Compound  Space group  Case  Method  Remark  Result  experimental value
LaYTe6  Amm2  -1% biaxial strain in the (001) plane  PBE+D3(BJ)  -  DOS near E_F (about ±0.2 eV) 0.227 states/eV per atom; energy relative to the unstrained structure 2.647 meV atom⁻¹; average in-plane stress (σ_xx + σ_yy)/2 (tensile > 0) -1.578 GPa  -
zinc-blende germanium carbide  -  biaxial ε_∥ = -1.5%, (110) plane  WC  -  electron band mass 0.32 m_e  -
alpha-cristobalite germanium dioxide  P4₁2₁2  biaxial ε_∥ = +1.6%, (110) plane  DFT (PBEsol)  -  mean atomic volume 15.2 Å3/atom  unstrained GeO2 (P42/mnm): volume = 9.23 Å³/atom (diffraction)
Cu2SnMoSe6  R3  -  DFT (PBE)  -  mean atomic volume 22.9 Å3/atom  -
monoclinic Na₂O₆BrCl  Cm  -  DFT (PBEsol)  -  average Na-site bond length (19 nearest neighbors) 3.408 angstrom  -
trigonal PbCdSe₂ (lead cadmium selenide)  P3m1  -  DFT (PBE)  -  electron band mass 0.36 m_e  -
TaV2MoO6  R3  +0.5% uniaxial strain along [0001]  DFT (PBE)  -  net spin moment 0.31 μ_B/atom  -
orthorhombic ordered Hf₀.₅Zr₀.₅  Cmmm  -  DFT (PBE)  -  longest Hf–neighbour distance in the first coordination sphere 3.204 angstrom  -
monoclinic Ge₂SnSiO₈  Pm  biaxial ε_∥ = +0.5%, (001) plane  DFT (PBEsol)  -  electron band mass 0.25 m_e  -
tetragonal strontium titanate  P4/mbm  biaxial ε_∥ = +0.8%, (110) plane  DFT (PBEsol)  -  a-axis lattice constant 5.519 angstrom; unit-cell parameter c 3.927 angstrom; crystal density 5.095 g/cc; mean NN distance 2.112 angstrom; shortest bond length from O to its first coordination sphere 1.939 angstrom; longest O–neighbour distance in the first coordination sphere 1.964 angstrom  unstrained SrTiO3 (Pm-3m): density = 5.13 g/cm³ (specific gravity)
Co3Al  P-3m1  -  MACE-MPA-0 (machine-learned potential)  -  mean atomic volume 11.7 Å3/atom  -
γ-GaSe  R3m  -  PBE+D3(BJ)  -  softest optical mode frequency at q = 0 (negative if unstable) 55.18 cm-1  -
zinc-blende Sn₀.₅Ge₀.₅  -  -  SevenNet-l3i5 (machine-learned potential)  -  mean atomic volume 28.9 Å3/atom  -
HfVSi4  Amm2  -  DFT (PBE)  -  mean atomic volume 14.8 Å3/atom  -
ZrNbN2  P4/mmm  +2.4% biaxial strain in the (001) plane  DFT (PBE)  doubtful  energy relative to the unstrained structure 22.89 meV atom⁻¹  -
monoclinic Cs₆ZnSnS₆ (cesium zinc tin sulfide)  Cm  biaxial ε_∥ = +2.4%, (100) plane  PBEsol+D3(BJ)  -  theoretical E_g^dir 1.983 eV  -
MnCoPd3Fe3  Pmm2  -  DFT (PBE)  -  crystal density 9.185 g/cc; mean NN distance 2.611 angstrom; a-axis lattice constant 3.717 angstrom; lattice constant b 3.794 angstrom; unit-cell parameter c 7.702 angstrom; average Fe-site bond length (12 nearest neighbors) 2.671 angstrom  -
cubic KNaSbNbO₆  F4̄3m  -  PET-OMAD-S (machine-learned potential)  -  mean atomic volume 12.4 Å3/atom  -
tetragonal scandium niobate  P4̄m2  -  DFT (PBEsol)  doubtful  hole eff. mass (directional harmonic avg.) 1.335 m_e  -
monoclinic PbZn₅S₃Se₃  Cm  -  DFT-LDA  doubtful: it includes the strain energy of another functional's geometry  ΔH_f -0.63 eV per atom  -
trigonal ordered In₀.₅Al₀.₅N  P3m1  +1% strain applied along the [0001] axis  DFT (PBE)  -  a-axis lattice constant 3.329 angstrom; unit-cell parameter c 5.555 angstrom; crystal density 5.290 g/cc; mean NN distance 1.972 angstrom; shortest bond length from In to its first coordination sphere 2.120 angstrom; longest In–neighbour distance in the first coordination sphere 2.215 angstrom  -
orthorhombic BaCaZr₂O₆ (barium calcium zirconium oxide)  Amm2  in the BaSrZr₂O₆ lattice  DFT (PBEsol)  doubtful  hole eff. mass (directional harmonic avg.) 1.828 m_e  -
rhombohedral ordered CdS₀.₅Te₀.₅  R3m  P = 0.5 GPa  optB88-vdW  -  theoretical E_gap 0.00 eV  -
tetragonal HfWO₅ (hafnium tungsten oxide)  I4mm  -  SevenNet-l3i5 (machine-learned potential)  -  mean atomic volume 19.8 Å3/atom  -